Compound  Space group  System  Functional  Remark  Ionization potential (IP) [eV]  observed
Sb2Te3  R-3m  sheet, 1 layer  HSE06+D3(BJ)  -  5.10  -
Al2InGaTeSe3  Cm  sheet, 2 layers  optB88-vdW  doubtful  5.96  -
Ga2NAs  P3m1  (11-20) surface, 7.1 Å film  r²SCAN+D4  -  5.18  -
Mo₃Se₅Te  Cm, #8  two-dimensional (2D) nanosheet, 2 layers  r2SCAN  doubtful  4.92  -
(110) NbNO surface  I4₁md, #109  5.6 Å film  HSE06@PBE  -  7.16  -
gallium(II) sulfide  R3̄m, #166  two-dimensional (2D) nanosheet, 3 layers  PBE+D3(BJ)  -  5.79  GaS (P63/mmc): ionisation energy = 6.5 eV (ultraviolet photoemission in ultrahigh vacuum)
(112̄0) CuPt-ordered Ga₀.₅Al₀.₅As surface  -  6.1 Å film  HSE06@PBE  -  5.56  -
GeTiO₃  -  Al_Ge center in a sheet, 1 in 6  HSE03  doubtful  4.50  -